First-principles data

compound & space group & system & measured & functional & remark & result \\
\hline
cubic scandium nitride & - & pressure: 20 GPa & ScN (Fm-3m) at ambient pressure: volume = 11.39 Å³/atom (diffraction) & r²SCAN & - & volume 10.6 Å3/atom \\
LaZn2Si2 & Imm2 & - & - & PET-MAD-S 1.6 (machine-learned potential) & - & bulk modulus B$_{0}$ 87 GPa \\
Si2 V2 Zr1 & I4/mmm & - & - & GGA-PBE & - & formation energy from the elements -0.62 eV atom⁻¹ \\
As1 Fe1 Mn1 & P4/nmm & uniaxially strained by +3% along [110], zero transverse strain & - & GGA-PBE & - & average nearest-neighbour interatomic distance 2.420 angstrom; minimum first-shell coordination distance d$_{min}$ of Mn 2.513 angstrom; longest Mn–neighbour distance in the first coordination sphere 2.750 angstrom \\
ordered AlP$_{0.5}$As$_{0.5}$ & R3m & - & - & MACE-MPA-0+D3(BJ) (machine-learned potential) & without LO-TO splitting & top zone-centre optical mode 412 1/cm \\
Ba2 O6 Pb1 Zr1 & Fm-3m & - & - & r²SCAN & - & electron band mass 0.37 m_0 \\
AgCu2Sn & Pm & +3.6% uniaxial strain along [001] & - & GGA-PBE & - & DOS within ~0.2 eV of E$_{F}$ 0.249 states/eV per atom; axial stress under uniaxial loading (tensile positive) 1.591 GPa \\
Ca2NF & P-3m1 & - & - & GGA-PBE & - & volume 16.0 Å3/atom \\
S1 Se1 W1 & - & two-dimensional structure, ε$_{biax}$ = -1% in plane & - & GGA-PBE & - & elastic strain energy 3.353 meV atom⁻¹; mean in-plane stress (σ$_{xx}$ + σ$_{yy}$)/2 (negative in compression) -1.658 N/m \\
rock-salt cadmium telluride & Fm-3m & - & CdTe (F-43m): volume = 34.01 Å³/atom (diffraction) & GGA-PBE & - & volume 28.8 Å3/atom \\
As4 Cs4 Ni1 Pd1 & C2/m & - & - & PET-OMat-S (machine-learned potential) & - & formation energy from the elements -0.45 eV atom⁻¹ \\
AlBN2 & P3m1 & - & - & r²SCAN & - & directionally averaged hole effective mass (harmonic mean) 0.886 m_0 \\
In1 N4 Sc2 Y1 & Pmm2 & ε$_{biax}$ = -2% in the (001) plane & - & rSCAN & - & calculated bandgap 1.01 eV \\
Na2Zn2CSe & P4mm & -1.5% uniaxial strain along [110] & - & GGA-PBEsol & doubtful & directionally averaged hole effective mass (harmonic mean) 0.763 m_0 \\
Bi1 In1 Ir1 & F-43m & - & - & DFT-LDA & - & softest optical mode frequency at q = 0 (negative if unstable) 124.8 1/cm \\
HfCo & Pm-3m & on the lattice of TiCo & - & r²SCAN & doubtful & spin polarisation near the Fermi level 60.43 % \\
Ga1 N3 Sc2 & C2/m & - & - & GGA-PBEsol & - & average nearest-neighbor distance at the 6-coordinate Ga site 2.190 angstrom \\
Cs2 Mg5 Sn3 & I4/mmm & - & - & DFT-LDA & - & calculated bandgap 0.00 eV \\
tetragonal tungsten disilicide & - & - & density = 9.75 g/cm³ (MoSi2 type (C11b), X-ray density), a = 3.2, c = 7.81 Å (C11b) & GGA-PBE & - & mass density 9.692 g/cm³; average nearest-neighbour interatomic distance 2.616 angstrom; lattice parameter a 3.231 angstrom; c 7.877 angstrom; closest interatomic contact involving tungsten 2.631 angstrom \\
SrNb$_{2}$O$_{6}$ (strontium metaniobate) & P4/mmm & ε$_{biax}$ = +0.75% in the (001) plane & - & r²SCAN & doubtful & directionally averaged hole effective mass (harmonic mean) 1.460 m_0 \\
ordered In$_{0.5}$Ga$_{0.5}$P$_{0.5}$As$_{0.5}$ & Pmm2 & -1.2% [010] uniaxial strain & - & GGA-PBE & - & softest optical mode frequency at q = 0 (negative if unstable) 65.55 1/cm \\
ordered W$_{0.5}$Mo$_{0.5}$Zn$_{6}$ & R-3m & ε$_{biax}$ = -4.5% in the (0001) plane & - & GGA-PBE & - & maximum atom-resolved spin moment 0.000 Bohr magnetons; elastic strain energy 56.18 meV atom⁻¹; direction-averaged in-plane stress σ$_{ip}$ (positive for tension) -13.00 GPa \\
Fe2 Mn1 Pt3 & P2/m & - & - & GGA-PBE & - & formation energy from the elements -0.24 eV atom⁻¹ \\
GeSc2Se2Te2 & I-4m2 & - & - & SevenNet-0 (machine-learned potential) & - & volume 26.8 Å3/atom \\